Calculated properties

## ScZn2Sb in I4/mmm
r2SCAN results
crystallographic density D_x: 6.386 g/cm³
avg. NN distance r_NN: 2.822 Å
unit cell dimension a: 3.991 Å
lattice constant c: 9.714 Å
mean Zn-site bond distance (CN = 12): 3.036 Å

## tetragonal Ti2Zr2GeSi in #99
rev-vdW-DF2 results
remark: doubtful: it includes the strain energy of another functional's geometry
E_form: -0.44 eV atom⁻¹

## trigonal BaMnWO6 in #149
HSE06 results
magnetic moment: 0.33 μB per atom

## trigonal CaBeAsH in #156
PBEsol results
elastic stiffness c13: 27.33 GPa
elastic stiffness c33: 99.40 GPa
elastic stiffness c44: 54.73 GPa
Poisson's ratio ν_H in the Hill approximation: 0.178
speed of sound (longitudinal, polycrystalline): 6.221 km/s
shear sound speed (polycrystalline): 3.895 km/s

## LaIr2B2N in I4/mmm, +1.6% uniaxial strain along [001]
SevenNet-0 (machine-learned potential) results
remark: without LO-TO splitting
highest optical phonon frequency at Γ: 714 cm-1

## trigonal Ta2Si3C5 in #156, -2.25% uniaxial strain along [0001]
HSE06 results
density of states N(E) averaged over approximately E_F ± 0.2 eV: 0.228 states/eV per atom
energy relative to the unstrained structure: 6.937 meV/atom
σ (uniaxial, tension positive): -8.290 GPa

## orthorhombic Ca2Mg2Au4AlGa in #21
r2SCAN results
volume: 21.1 Å3/atom

## K2ClBr in R-3m
HSE06 results
volume: 34.5 Å3/atom

## triclinic Al2TeSBr2 in #2
r2SCAN+D4 results
volume: 30.0 Å3/atom

## tetragonal Cs2AgTlCl4F2 in #139
r2SCAN+SOC results
volume: 26.3 Å3/atom

## BaCaPBr in R3m
PBEsol results
electron effective mass m*: 0.47 m₀

## tetragonal V2Se in #129, on the lattice of V2Te
r2SCAN+D3(BJ) results
lowest zone-centre optic mode frequency (negative when imaginary): -31.20 cm-1

## monoclinic Ni4InSb in #12
AM05 results
remark: doubtful: it includes the strain energy of another functional's geometry
E_form: -0.08 eV atom⁻¹

## tetragonal MgAuPd2 in #123
HSE06 results
bulk modulus K: 132 GPa

## tetragonal LaVO4 in #125, at 1.5 GPa
PBEsol results
static dielectric constant κ: 16.7

## tetragonal InAlPBi in #115
r2SCAN results
crystallographic density D_x: 5.559 g/cm³
avg. NN distance r_NN: 2.576 Å
unit cell dimension a: 4.302 Å
lattice constant c: 12.32 Å
mean Bi-site bond distance (CN = 4): 2.769 Å

## NbZrAg in I4mm
PBEsol results
volume: 18.5 Å3/atom

## orthorhombic TiIr in #65, -1.5% biaxial strain in the (001) plane
r2SCAN results
density of states N(E) averaged over approximately E_F ± 0.2 eV: 0.660 states/eV per atom
average electron speed at the Fermi level: 3.820 10⁵ m/s
energy relative to the unstrained structure: 10.53 meV/atom
mean in-plane stress σ_∥ (positive = tensile): -7.546 GPa

## Ga4Al3PAs6 in R3m, +3% uniaxial strain along [0001], other dimensions held
SevenNet-0 (machine-learned potential) results
lowest zone-centre optic mode frequency (negative when imaginary): 33.90 cm-1

## orthorhombic VWN2 in #25
PBEsol results
shear sound speed (polycrystalline): 4.571 km/s
Debye temperature from elastic constants: 718.3 K

## tetragonal YSc3Cu4 in #123
r2SCAN+rVV10 results
density of states N(E) averaged over approximately E_F ± 0.2 eV: 0.608 states/eV per atom

## rhombohedral Ba2GeAl in #160
TM results
density of states N(E) averaged over approximately E_F ± 0.2 eV: 0.925 states/eV per atom
average electron speed at the Fermi level: 2.966 10⁵ m/s

## hexagonal PdNiAs in #189
PBEsol results
volume: 13.5 Å3/atom

## orthorhombic Ga2Al2P3Sb in #38
PBEsol results
remark: without LO-TO splitting
highest optical phonon frequency at Γ: 413 cm-1

## hexagonal CsCdP in #194
r2SCAN results
lowest zone-centre optic mode frequency (negative when imaginary): 42.55 cm-1

## cubic Ce3AlN in #221
AM05 results
magnetic moment: 0.34 μB per atom

## tetragonal Ti6Mo2CuNi3 in #107
HSEsol results
remark: doubtful: the cell and its end members may not have kept one structure
enthalpy of mixing ΔH_mix from the P4/mmm end members Ti3MoCu2 and Ti3MoNi2: 5.299 meV/atom

## tetragonal YTe in #129
r2SCAN results
room-temperature resistivity: 50.6 μΩ cm

## rhombohedral Sc6YGaO12 in #148
r2SCAN results
E_form: -3.61 eV atom⁻¹

## B2 CoAl in #221, +1.5% shear strain between [001] and [110]
PBEsol results
density of states N(E) averaged over approximately E_F ± 0.2 eV: 0.481 states/eV per atom
average electron speed at the Fermi level: 3.074 10⁵ m/s
energy relative to the unstrained structure: 1.222 meV/atom
shear stress: 2.327 GPa

## triclinic AgSO4 in #2
MACE-MPA-0 (machine-learned potential) results
remark: without LO-TO splitting
highest optical phonon frequency at Γ: 964 cm-1
observed: AgSO4 (beta, monoclinic CuSO4-related, P21/c): highest zone-centre phonon = 1184 cm⁻¹ (powder, Raman spectroscopy)

## tetragonal BaMn2Bi2 in #139, at 0.5 GPa
PBEsol+SOC results
largest local magnetic moment (spin contribution): 3.864 μ_B
max. abs. orbital moment on a single atom: 0.096 μ_B
observed: BaMn2Bi2 (ThCr2Si2-type, I4/mmm) at ambient pressure: ordered moment = 3.83 μB (single crystal, for Mn, 4 K, single-crystal neutron diffraction)